According to HSE06, MgTlLiGeSe4 (I-4) has a calculated smallest direct gap of 2.46 eV and a calculated SOC-corrected band gap of 2.21 eV.
At the HSE06 level, orthorhombic GeS (Pnma) shows a calculated smallest direct gap of 1.70 eV and a calculated SOC-corrected band gap of 1.68 eV. In experiments on it, the smallest direct gap is 1.59 eV (single crystal, 295 K, photoreflectance) and the band gap is 1.59 eV (single crystal, room-temperature absorption).
At the HSE06 level, BeAgNaSiS4 (I-4) shows a calculated smallest direct gap of 4.27 eV.
At the HSE06 level, Cd5O10P2 (P2_1/c) shows a calculated smallest direct gap of 3.21 eV and a calculated SOC-corrected band gap of 3.11 eV.